When trigonal Ge$_{4}$S$_{7}$Se [P3m1] (+3% biaxial strain in the (0001) plane, other dimensions held) is calculated with hybrid DFT (HSE06), the calculated smallest direct gap is 1.334 eV.
When an isolated sheet of GaTe (+0.8% biaxial strain in its plane) is calculated with hybrid DFT (HSE06), the calculated smallest direct gap is 2.200 eV.
We ran DFT-PBE on monoclinic ScInN$_{2}$ [C2/m] and found that its calculated smallest direct gap is 1.930 eV.
When tetragonal BaZrO$_{2}$Cl$_{2}$ [P4mm] (at 16 GPa) is calculated with HSE06@PBE, the calculated smallest direct gap is 4.171 eV.
When rhombohedral YInAl$_{2}$O$_{6}$ [R32] (on the lattice of LaYAl2O6) is calculated with HSE06@PBE, the calculated smallest direct gap is 3.705 eV.
We ran LDA (VWN) on stishovite (SiO2) [P42/mnm] (at 8 GPa) and found that its calculated smallest direct gap is 5.698 eV. When SiO2 (P42/mnm) at ambient pressure is measured, the optical gap is 8.75 eV (single crystal, 290 K, optical absorption threshold).
When Al2PSb [R3m] (+2% biaxial strain in the (0001) plane, other dimensions held) is calculated with HSE06@PBE, the calculated smallest direct gap is 0.912 eV.
When wurtzite SiGe [P63mc] (-2.4% biaxial strain in the (11-20) plane) is calculated with PBE0 (remark: doubtful: the step to a band edge, which was taken from another method's bands, may not hold here), the calculated smallest direct gap is 1.447 eV.
We ran PBE+D3(BJ) on hexagonal WSeTe [P$\bar{6}$m2] (-1.5% biaxial strain in the (0001) plane) and found that its calculated smallest direct gap is 0.941 eV.
When orthorhombic MgCdZn$_{2}$O$_{4}$ [Pmm2] (-3% biaxial strain in the (100) plane) is calculated with RPBE, the calculated smallest direct gap is 0.963 eV.
We ran PBE0@PBE on Ge2SiN4 [P21/m] (-1.6% biaxial strain in the (010) plane) and found that its calculated smallest direct gap is 5.139 eV.
We ran hybrid DFT (HSE06) on hexagonal WMoS$_{4}$ [P$\bar{6}$m2] (at 0.5 GPa) and found that its calculated smallest direct gap is 2.031 eV. As measured, WMoS4 (alloy, P63/mmc) at ambient pressure has a smallest direct gap of 1.85 eV (photoluminescence).
When an isolated sheet of PtSSe (+1% biaxial strain in its plane) is calculated with LDA+SOC, the calculated smallest direct gap is 1.389 eV.
When trigonal Cd$_{3}$SeTe$_{2}$ [P3m1] is calculated with GW (G0W0@PBE), the calculated smallest direct gap is 0.985 eV.
We ran HSE06@PBE on zinc-blende ZnTe and found that its calculated smallest direct gap is 1.910 eV. When ZnTe (F-43m) is measured, the band gap is 2.3 eV (300 K).
When GaAuS3 [C2/c] is calculated with HSE06@PBE, the calculated smallest direct gap is 1.243 eV.